Formula, Space group, Case, observed, Functional, Remark, Result
HgP2, P63/mmc, -, -, hybrid DFT (HSE06), -, calculated least direct gap 0.51 eV
TiAu2Al5, Pmma, -, -, DFT (r2SCAN), -, bulk modulus 117 GPa
Pd2MnIn, Fm-3m, (331) surface, -, DFT (r2SCAN), -, work function 4.25 eV
Ta14O17, I4/mmm, -, -, DFT (r2SCAN), -, density 10.93 g/cm³; energy above competing phases 85 meV/atom; cohesive energy 7.46 eV/atom; states at Fermi level 0.22 per eV per atom
(201) LiBeGaAs2 surface, P-4m2, -, -, DFT (r2SCAN), -, surface energy 0.68 J/m2
NiV2O6, Pmc21, -, -, r2SCAN+U, the magnetic order is undecided, magnetic moment 0.22 μB/atom
IrSiTe3, P-31m, -, -, r2SCAN+rVV10, -, bulk modulus 35 GPa
(100) MgZnSiO4 surface, Pnma, -, -, DFT (r2SCAN), -, surface energy 0.78 J/m2
K2HgTe, Fm-3m, -, -, r2SCAN+rVV10, -, formation energy -0.90 eV/atom
Al4SiC4, P63mc, (21-30) surface, -, DFT (r2SCAN), -, surface energy 1.97 J/m2
BiGaHf2Ti4O16, P2/c, -, -, r2SCAN+rVV10, -, shear modulus 86 GPa; Young's modulus 226 GPa
MgAl6SiAs8, Pmn21, -, -, "derived from HSE06, and from the study of doping limits (r2SCAN, against HSE06's band edges)", -, span between the two doping limits 0.58 eV
Sr3Mn2O8, R-3m, -, -, DFT (r2SCAN), -, density 4.67 g/cm³; energy above competing phases -30 meV/atom; cohesive energy 5.20 eV/atom
Ni(NO3)2, Pa-3, -, Ni(NO3)2 (phase not stated): formation enthalpy = -99.2 kcal/mol (298 K), r2SCAN+U+rVV10, -, formation energy -0.58 eV/atom
SrCa2Be2ZnSi3, Cmcm, -, -, DFT (LDA), -, formation energy -0.40 eV/atom
Ba2Au3Zn, P6/mmm, -, -, DFT (r2SCAN), -, magnetic moment 0.00 μB/atom
AlBr, F-43m, -, -, DFT (r2SCAN), -, magnetic moment 0.00 μB/atom
Ta4Pd8C, Cmmm, -, -, DFT (r2SCAN), -, density 13.55 g/cm³; cohesive energy 5.89 eV/atom; states at Fermi level 0.449 per eV per atom
defect chalcopyrite CdGa2Se4, -, -, volume = 25.28 Å³/atom (diffraction), r2SCAN+rVV10, -, volume 25.5 Å³/atom
V2O5, I4/m, -, V2O5 (Pmmn): formation enthalpy = -373 kcal/mol (298 K), r2SCAN+D4, -, formation energy -2.46 eV/atom
Co3Ni2Pt, C2/m, (001) surface, -, DFT (r2SCAN), -, work function 4.80 eV
Ca5Pt2Ge2, Cmce, -, -, DFT (r2SCAN), -, formation energy -0.78 eV/atom
MgNi7Sn4O16, R-3m, -, -, hybrid DFT (HSE06), -, volume 11.1 Å³/atom
Sc2HgB3, R-3m, -, -, DFT (r2SCAN), -, density 6.88 g/cm³; cohesive energy 5.24 eV/atom; states at Fermi level 0.51 per eV per atom
ScSiS3, C2/m, -, -, DFT (r2SCAN), -, bulk modulus 27 GPa
Fe4RhPt4B, P1, -, -, DFT (r2SCAN), -, volume 13.3 Å³/atom
Mn2Mo3O8, P63mc, -, -, hybrid DFT (HSE06), -, magnetic moment 0.00 μB/atom
V3CrC4, Pm-3m, -, -, DFT (r2SCAN), -, calculated band gap 0.00 eV
Sr5Cu6O8, Im-3m, -, -, hybrid DFT (HSE06), -, calculated least direct gap 3.08 eV; calculated band gap with spin-orbit coupling 3.00 eV
Ca6Ni16Si7, R3m, -, -, DFT (r2SCAN), -, formation energy -0.46 eV/atom
Mo36N19, Cm, "V_N^0 defect, N-rich limit", -, DFT (r2SCAN), -, formation energy 0.45 eV
AgAu6Sc7O14, P-1, (2-310) surface, -, DFT (r2SCAN), -, surface energy 0.82 J/m2